First-principles data

| Compound | Symmetry | System | Method | Remark | Result | experiment |
|---|---|---|---|---|---|---|
| NiGaO3 | - | (001) film, ~9 Å slab cut parallel to the {0001} planes of the hexagonal parent structure | SCAN+rVV10 | - | maximum site-projected spin moment 1.564 μ_B | - |
| tetragonal Bi2O2Se | I4/mmm, #139 | Re_Bi, on 1 of 18 sublattice sites | HSE06 | - | calculated energy gap between occupied and unoccupied states 0.421 eV; net spin magnetic moment per cell 2 μ_B | - |
| trigonal Ta3MoGa2C2 | P3m1, #156 | (11-20)-oriented surface, slab thickness = 4.6 Å | PBEsol | - | γ_surf 2.76 J m-2 | - |
| monoclinic Mg2GaAl2 | P2/m, #10 | (001)-oriented surface, slab thickness = 13.8 Å | PET-MAD-S 1.6 (machine-learned potential) | doubtful | γ_surf 0.96 J m-2 | - |
| monoclinic La2I5 | P21/m, #11 | (001)-oriented surface, slab thickness = 14.7 Å | optB88-vdW | - | work function Φ 4.06 eV | - |
| Sc3SbSe2 | C2/c | - | PBEsol | - | calculated bandgap 0.00 eV | - |
| KCd2F5 | Immm | (100) surface, 5.2 Å film | r²SCAN+D3(BJ)-ATM | - | E_vac − E_CBM 3.53 eV | - |
| tetragonal Sc2Pd8Te | P4/mmm, #123 | P_Te, on 1 of 4 sublattice sites | r2SCAN | - | DOS near EF (about ±0.4 eV) 0.274 states/eV per atom | - |
| BaCaSb | P4/nmm | (100) surface, 4.9 Å film | r²SCAN+D3(BJ)+SOC | - | DOS near EF (about ±0.2 eV) 1.402 states/eV per atom | - |
| tetragonal CsNaTe | P4/nmm, #129 | (100)-oriented surface, slab thickness = 5.2 Å | r²SCAN+D4 | doubtful: it includes the strain energy of another functional's geometry | γ_surf 0.26 J m-2 | - |
| ZnIn2MnO6 | R3 | Ge substituting for In (site 1 of 2), 1 in 8 | PBEsol | - | calculated largest gap near EF 1.496 eV; calculated energy gap between occupied and unoccupied states 0.000 eV | - |
| rhombohedral TaSe2H | R3m, #160 | sheet, thickness 1 layer | LDA | - | VBM depth below vacuum 6.23 eV | - |
| trigonal Ga4NP2As | P3m1, #156 | (11-20)-oriented surface, slab thickness = 5.6 Å | HSE06 | - | calculated minimum direct energy gap 1.726 eV | - |
| tetragonal LaRhSb2 | P4/nmm, #129 | - | LDA | doubtful: it includes the strain energy of another functional's geometry | formation energy from the elements -0.84 eV atom⁻¹ | - |
| tetragonal HfZr5Ru4 | P4/mmm, #123 | - | HSE06 | doubtful: it includes the strain energy of another functional's geometry | formation energy from the elements -0.68 eV atom⁻¹ | - |
| tetragonal AuSO4 | I-4, #82 | - | r2SCAN | - | V/N 13.3 A^3/atom | AuSO4 (Pbca): volume = 14.71 Å³/atom (diffraction) |
| V5Al2C3 | R-3m | neutral Al vacancy, 40-atom cell | r2SCAN | - | DOS near EF (about ±0.4 eV) 0.547 states/eV per atom | - |
| Hf2ZrNbN4 | Pmm2 | neutral N vacancy (site 4 of 4), 32-atom cell, from the pure elements | PET-OMAD-S (machine-learned potential) | - | defect formation enthalpy ΔHf 3.58 eV | - |
| hexagonal Hf4GeC2P | P-6m2, #187 | - | PBEsol | - | formation energy from the elements -1.03 eV atom⁻¹ | - |
| orthorhombic SrBiAs | Cmcm, #63 | (001)-oriented surface, slab thickness = 10.8 Å | r²SCAN+D3(BJ)+SOC | - | work function Φ 3.43 eV | - |
| HfSe | I41md | (100) surface, 8.8 Å film | r²SCAN+rVV10 | - | calculated bandgap 0.00 eV | - |
| MgV2O4 | I41/amd | - | BEEF-vdW | not the ground state | DOS near EF (about ±0.4 eV) 0.591 states/eV per atom; DOS spin polarization near EF 90.41 %; maximum site-projected spin moment 1.826 μ_B | ordered moment = 0.7 μB (for V, neutron diffraction) |
| SrNiSi2 | R3m | neutral Sr vacancy, 32-atom cell | r2SCAN | - | DOS near EF (about ±0.4 eV) 0.281 states/eV per atom | - |
| tetragonal SrCa5Mg4 | P4/mmm, #123 | (110)-oriented surface, slab thickness = 8.4 Å | HSE06 | - | work function Φ 2.96 eV | - |